Computed values

formula & space group & case & observed & functional & remark & highest-frequency Γ mode without LO–TO splitting [1/cm] \\
\hline
PbMgSSe & #12 & - & - & HSE06 & without LO-TO splitting & 341 \\
CdHgZn2Se4 & #8 & -1% uniaxial strain along [100] & - & Stillinger-Weber (force field) & without LO-TO splitting & 317 \\
carbon dioxide & #5 & -1% biaxial strain in the (001) plane & CO2 (alpha-CO2 (cubic), Pa-3): highest zone-centre phonon = 2344 cm⁻¹ (film, 65 K, infrared transmission spectroscopy) & PBEsol & without LO-TO splitting & 1304 \\
In5PAs2Sb2 & C2/m & - & - & r2SCAN & without LO-TO splitting & 217 \\
cinnabar-type cadmium(II) telluride & #152 & +0.5% uniaxial strain along [1-100] & unstrained CdTe (F-43m): highest zone-centre phonon = 141 cm⁻¹ (Raman scattering) & HSE06 & without LO-TO splitting & 161 \\
PbCdSn2Se4 & P2/m & - & - & LDA & without LO-TO splitting & 154 \\
NbNi3 & #59 & +0.8% biaxial strain in the (010) plane & - & PET-OMat-S (machine-learned potential) & without LO-TO splitting & 253 \\
Y3RuZn2 & P4/mmm & - & - & PBEsol & without LO-TO splitting & 197 \\
Bi3S3O2 & #139 & - & - & rVV10 & without LO-TO splitting & 489 \\
ditantalum silicide & #140 & +3% biaxial strain in the (001) plane, other dimensions held & - & r2SCAN & without LO-TO splitting & 421 \\
Hf3ZrTi2Au3Cu3 & #35 & +1.2% uniaxial strain along [001] & - & r2SCAN & without LO-TO splitting & 251 \\
Zr3GeO8 & #215 & - & - & r2SCAN & without LO-TO splitting & 755 \\
Nb2PtS4Se2 & #156 & - & - & rVV10 & without LO-TO splitting & 358 \\
CsK2RbAu2P2 & #6 & -2% biaxial strain in the (001) plane & - & PBEsol & without LO-TO splitting & 316 \\
CoIrGe2 & #31 & -1% uniaxial strain along [010] & - & HSE06 & doubtful: it relaxed to a cell whose proportions differ from the given one's by over 8%; without LO-TO splitting & 312 \\
SnN2 & Pa-3 & - & - & r2SCAN & without LO-TO splitting & 882 \\
LaScCu2O2Te2 & #99 & - & - & r2SCAN & without LO-TO splitting & 451 \\
CuPtSn8 & C222 & - & - & SevenNet-l3i5 (machine-learned potential) & without LO-TO splitting & 135 \\
LaPdSi & #109 & +1.5% uniaxial strain along [110] & - & PET-OMat-S (machine-learned potential) & without LO-TO splitting & 293 \\
TaWSe2Te2 & #156 & +1% biaxial strain in the (0001) plane, other dimensions held & - & rVV10 & without LO-TO splitting & 251 \\
Ba3SrNb2O9 & #164 & -1.5% biaxial strain in the (10-10) plane & - & HSE06 & without LO-TO splitting & 859 \\
Sc2GaN3 & Pmmm & - & - & PBEsol & without LO-TO splitting & 674 \\
Zr2RuIn & P4/mmm & at 4 GPa & - & PET-OMAD-S (machine-learned potential) & without LO-TO splitting & 212 \\
Mo2CrMn3 & #166 & +1% biaxial strain in the (0001) plane, other dimensions held & - & r2SCAN & without LO-TO splitting & 321 \\
Ni4Mg3In5 & #215 & on the lattice of Pt4Mg3In5 & - & PBEsol & without LO-TO splitting & 198 \\
PdV & Pm-3m & - & - & HSEsol & without LO-TO splitting & 175 \\
K2SrCd2S4 & #12 & - & - & r2SCAN & without LO-TO splitting & 299 \\
LuScO2S & #99 & - & - & PET-OMat-S (machine-learned potential) & without LO-TO splitting & 578 \\
lithium azide & #166 & - & LiN3 (C2/m): highest zone-centre phonon = 2092 cm⁻¹ (infrared-active asymmetric azide stretch) & PET-OMat-S (machine-learned potential) & without LO-TO splitting & 2266 \\
InGa3AsSb3 & #8 & - & - & PBEsol & without LO-TO splitting & 176 \\
Ba3Ga2O6 & #139 & - & - & HSE06 & without LO-TO splitting & 611 \\
Ca2Pd4SiGeBi2 & #38 & - & - & PBEsol & without LO-TO splitting & 327 \\